Au4In7Bi (Amm2), +2.4% biaxial strain in the (100) plane by optB88-vdW => DOS within ~0.4 eV of E$_F$ 0.376 states/eV per atom
HfN (hafnium nitride) (P6$_3$/mmc, No. 194), -0.5% (0001) biaxial strain by DFT (r2SCAN) => calculated E$_g$ 0.0 eV; vs measured: unstrained HfN (Fm-3m): band gap 0 eV (a metal, no gap)
karrooite (MgTi$_2$O$_5$) (Cmcm, No. 63) by GFN1-xTB (tight binding) => average volume per atom 10 A^3/atom; vs measured: volume 11.37 Å³/atom (diffraction)
CdHgZn$_2$S$_4$ (cadmium mercury zinc sulfide) (P3m1, No. 156) by DFT (PBEsol) => conduction-band effective mass 0.10 m_0
Ti$_2$NbAlC$_2$ (titanium niobium aluminum carbide) (P3m1, No. 156), at 6 gigapascals by DFT (PBE) => average volume per atom 13 A^3/atom
Nb$_5$V$_2$C$_3$N$_4$ (Imm2, No. 44), -1.2% (001) biaxial strain by DFT (PBEsol) => lattice parameter a 3.033 angstrom, cell parameter along the b axis 4.276 angstrom, c lattice constant 21.69 angstrom, density 7.774 g/cm³, nearest-neighbor distance averaged over all atoms 2.113 angstrom, minimum distance from C to its nearest neighbors 2.102 angstrom
CoNiCu2 (P4mm) by PET-OMat-S (machine-learned potential) => elastic constant C$_{44}$ 99.00 GPa, Poisson's ratio ν$_H$ in the Hill approximation 0.316, v$_L$ (polycrystal) 5.371 km/s, aggregate shear-wave velocity V$_S$ 2.783 km/s, elastic-constant Debye temperature T$_D$ 413.4 K
CuPt-ordered In2PAs (R3m), +0.5% uniaxial strain along [0001] by DFT (PBEsol) => energy difference ΔE with respect to the unstrained lattice 0.189 meV/atom, uniaxial stress (+ tensile, − compressive) 0.473 GPa
Pb$_2$SnNb$_3$O$_9$ (lead tin niobium oxide) (P$\bar{3}$m1, No. 164), under uniaxial strain of +1% in the [11$\bar{2}$0] direction by PET-OMAD-S (machine-learned potential) => energy difference ΔE with respect to the unstrained lattice 0.412 meV/atom, uniaxial stress (+ tensile, − compressive) 1.029 GPa
Na2PbSnO4 (P-6m2), at 10 GPa by PBE+D3(BJ) => DOS within ~0.2 eV of E$_F$ 0.127 states/eV per atom
LaCu2InO4 (C2/m), +1% biaxial strain in the (001) plane by DFT (PBE) => lowest q = 0 optical phonon frequency ν$_{opt}$ (minus sign if imaginary) 70.44 cm⁻¹
SrZrO$_3$ (strontium zirconium oxide) (Cmcm, No. 63), -0.75% (001) biaxial strain by CHGNet 0.3.0 (machine-learned potential) => average volume per atom 14 A^3/atom; vs measured: unstrained SrZrO3 (Pnma): volume 13.79 Å³/atom (diffraction)
SiO$_2$ (P6$_2$22, No. 180), under uniaxial strain of +1% in the [0001] direction by WC => calculated minimum vertical band gap 5.907 eV; vs measured: unstrained SiO2 (P42/mnm): optical gap 8.75 eV (single crystal, 290 K, optical absorption threshold)
TaW$_2$MoN$_4$ (tantalum tungsten molybdenum nitride) (P3m1, No. 156), +2.4% (0001) biaxial strain by PW91 => DOS within ~0.2 eV of E$_F$ 0.719 states/eV per atom
ScNbSi$_2$ (scandium niobium silicide) (Pmn2$_1$, No. 31) by PET-MAD-S 1.6 (machine-learned potential) (remark: without LO-TO splitting) => maximum zone-center phonon frequency (no LO-TO splitting) 427 cm⁻¹
B2 WMo (Pm$\bar{3}$m, No. 221), initial space group P4/mmm by revPBE => average volume per atom 16 A^3/atom